Computed values

| Crystal | Space group | System | Functional | Calculated energy gap [eV] | expt. |
|---|---|---|---|---|---|
| monoclinic Al₄Te₂SeS | Pm, monoclinic | +1% biaxial strain parallel to (100), zero out-of-plane strain | DFT (PBE) | 1.45 | - |
| tetragonal SnOS | P-4m2, tetragonal | - | r2SCAN+rVV10 | 1.13 | - |
| tetragonal Ti₄CN | I-4m2, tetragonal | -0.5% (001) biaxial strain | optB88-vdW | 0.00 | - |
| YTaO4 | C2/m | - | DFT (PBE) | 3.76 | YTaO4 (phase not stated): optical gap 5.0 eV (luminescence excitation spectrum) |
| Nb₇Co₆ mu phase | - | +0.5% uniaxial strain parallel to [0001] | DFT (PBE) | 0.00 | - |
| monoclinic Rb₄Pd₃Ni₃S₈ | C2, monoclinic | +1% (001) biaxial strain | HSE06 hybrid DFT | 2.30 | - |
| RbScPBr | R3m | - | HSE06 hybrid DFT | 3.01 | - |
| monoclinic SnGa₄Se₇ | Pc, monoclinic | +0.5% uniaxial strain parallel to [001] | r2SCAN meta-GGA | 2.07 | unstrained SnGa4Se7 (Pc): band gap 2.55 eV |
| monoclinic SnGe₂O₆ | C2, monoclinic | +2% (010) biaxial strain | PBE0@PBE | 5.07 | - |
| trigonal Zr₂TiO₆ | P-3m1, trigonal | pressure: 12 GPa | DFT (PBEsol) | 1.97 | - |
| rhombohedral TaNb₃C₃ | R3m, rhombohedral | +1.5% (0001) biaxial strain | DFT (PBEsol) | 0.00 | - |
| tetragonal HCl | I4mm, tetragonal | pressure: 4 GPa | GW (G0W0 from LDA) | 7.46 | - |
| InAl3O6 | Cm | +1.6% biaxial strain in the (010) plane | r2SCAN meta-GGA | 3.80 | - |
| wurtzite BeTe | P6₃mc, hexagonal | -3.6% (0001) biaxial strain | GLLB-SC | 2.91 | unstrained BeTe (F-43m): band gap 2.8 eV (indirect) |
| MoPtSe₂Te₂ | - | isolated sheet | DFT-LDA | 0.00 | - |
| monoclinic VZrTi₂N₄ | C2/m, monoclinic | - | DFT (PBEsol) | 0.00 | - |